monoclinic Sc2ZnSiO6 in P2_1/c ([100], [010] shear strain component = +2.25%) was studied in DFT-PBEsol, where its calculated band-gap energy equals 4.3 eV.
LuZn3PAs2 in P-6m2 (+1% uniaxial strain along [0001], other dimensions held) was studied in PBE0@PBE, where its calculated band-gap energy equals 2.2 eV.
tetragonal BaSrZr2O6 in P4/mmm was studied in DFT-PBE, where its calculated band-gap energy equals 3.2 eV.
A 2D sheet of W2MoS4Se2 was studied in DFT (LDA), where its calculated band-gap energy equals 1.8 eV.
Within rSCAN, ScAlP2 in R3m is found to have a calculated band-gap energy of 1.8 eV.
4H-tin disulfide was studied in PBE0, where its calculated band-gap energy equals 2.5 eV. Experimentally, it has a band gap of 2.22 eV (4-layer polytype, optical absorption).
cubic zinc selenide (under biaxial strain of -2% in the (001) plane) was studied in DFT-PBEsol, where its calculated band-gap energy equals 1.2 eV. Measurements on unstrained ZnSe (F-43m) find a band gap of 2.7 eV (bulk).
orthorhombic BaTiO2S in Pmm2 (under biaxial strain of -2.4% in the (010) plane) was studied in DFT-PBE, where its calculated band-gap energy equals 1.5 eV.
PbBr2 in P42/mnm was studied in DFT-HSE06, where its calculated band-gap energy equals 3.4 eV. In the lab, PbBr2 (Pnma) shows a band gap of 4.1 eV (8 K, two-photon excitation spectroscopy).
tetragonal hafnium diselenide in I-42d was studied in DFT-r2SCAN, where its calculated band-gap energy equals 2.3 eV. Measurements on HfSe2 (P-3m1) find a band gap of 1.0 eV (295 K, scanning tunnelling spectroscopy).
orthorhombic FeCo3 in Pmm2 (under biaxial strain of -1% in the (001) plane) was studied in DFT-PBEsol, where its calculated band-gap energy equals 0.0 eV.
rhombohedral GaAlO3 in R3m (under biaxial strain of +1.6% in the (11-20) plane) was studied in HSE06@PBE, where its calculated band-gap energy equals 4.6 eV. In experiments on GaAlO3 (alloy, R-3c), the band gap is 6.45 eV (film, XPS energy-loss onset).
tetragonal perovskite barium titanate (under biaxial strain of +1.5% in the (100) plane) was studied in HSEsol, where its calculated band-gap energy equals 3.2 eV. Experiment gives unstrained BaTiO3 (perovskite, P4mm) a band gap of 3.3 eV (approximate).
Ru5Ir in P-6m2 (+2.4% uniaxial strain along [1-100]) was studied in DFT-PBEsol, where its calculated band-gap energy equals 0.0 eV.
tetragonal W3MoO12 in I4mm was studied in revPBE, where its calculated band-gap energy equals 0.4 eV.
ceria (CeO2) was studied in DFT-r2SCAN, where its calculated band-gap energy equals 2.2 eV. Experimentally, it has a band gap of 3.2 eV (approximate value).